Simulation summary

HfTaAlC (hafnium tantalum aluminum carbide) (P6̄m2) / PBE / cell volume per atom 15 Å3/atom
ordered W₀.₂₅Mo₀.₇₅S₁.₅Se₀.₅ (Pm), +0.5% [010] uniaxial strain / PET-OMat-S+D3(BJ) (machine-learned potential) / cell volume per atom 18 Å3/atom
SrZrRu6Si4 (P6/mmm) / PBEsol / cell volume per atom 16 Å3/atom
TiNb₆N₇ (titanium niobium nitride) (R3̄m) / PET-OMat-S (machine-learned potential) / cell volume per atom 11 Å3/atom
Ir-Cu-Al compound Ir₂Cu₃Al₃ (P6̄m2), at 2 gigapascals / PBE / cell volume per atom 15 Å3/atom
O1-NiO₂, under biaxial strain of -1% in the (0001) plane / PBE+D3(BJ) / cell volume per atom 10 Å3/atom
B₃As₂Sb (P3m1) / MACE-MPA-0 (machine-learned potential) / cell volume per atom 15 Å3/atom
Pb₂SnTiO₆ (lead tin titanium oxide) (P4mm) / PBE / cell volume per atom 14 Å3/atom
Ce-Li-Ag compound Ce₂Li₃Ag (R3̄m) / PBEsol / cell volume per atom 21 Å3/atom
Ba₂TiSnO₆ (barium titanium tin oxide) (Pmm2), at 9 gigapascals / PET-MAD-S 1.6+D3(BJ) (machine-learned potential) / cell volume per atom 13 Å3/atom
CoNiSi₄ (cobalt nickel silicide) (C2/m), -2.4% [100] uniaxial strain / PBEsol / cell volume per atom 13 Å3/atom
Pb₂ScNbO₆ (lead scandium niobium oxide) (Pmm2) / rev-vdW-DF2 / cell volume per atom 14 Å3/atom
LiZn₃B (lithium zinc boride) (P6/mmm), at 9 gigapascals / PBE / cell volume per atom 12 Å3/atom
FeCo₂CSn (P4/mmm), under biaxial strain of -0.75% in the (001) plane / PBE / cell volume per atom 11 Å3/atom
ordered Sn₁.₅Si₀.₅C (P3m1), under biaxial strain of -2.4% in the (0001) plane / r2SCAN+rVV10 / cell volume per atom 18 Å3/atom
GeHf3O8 (C2) / PET-OMat-S (machine-learned potential) / cell volume per atom 28 Å3/atom
ScAlN2 (P4/mmm), at 6 GPa / PBEsol / cell volume per atom 10 Å3/atom
Sr₂SeSO₂ (Cc), under biaxial strain of +2% in the (001) plane / PBEsol / cell volume per atom 21 Å3/atom
Pd-Cu-Sn compound Pd₃Cu₃Sn₂ (R3̄m) / PBE / cell volume per atom 16 Å3/atom
rock-salt GeSe (Fm-3m) / PW91 / cell volume per atom 23 Å3/atom; vs observed: GeSe (Pnma): volume = 22.57 Å³/atom (diffraction)
AlIn5N6 (Cm) / PBE / cell volume per atom 15 Å3/atom
Li2AuSb (F-43m) / r²SCAN / cell volume per atom 18 Å3/atom; vs observed: volume = 16.71 Å³/atom (diffraction)
Ir-Rh-Al compound IrRhAl₆ (P6̄m2) / PET-OMAD-S (machine-learned potential) / cell volume per atom 14 Å3/atom
ordered InP₀.₈As₀.₂ (Cm) / PBEsol / cell volume per atom 26 Å3/atom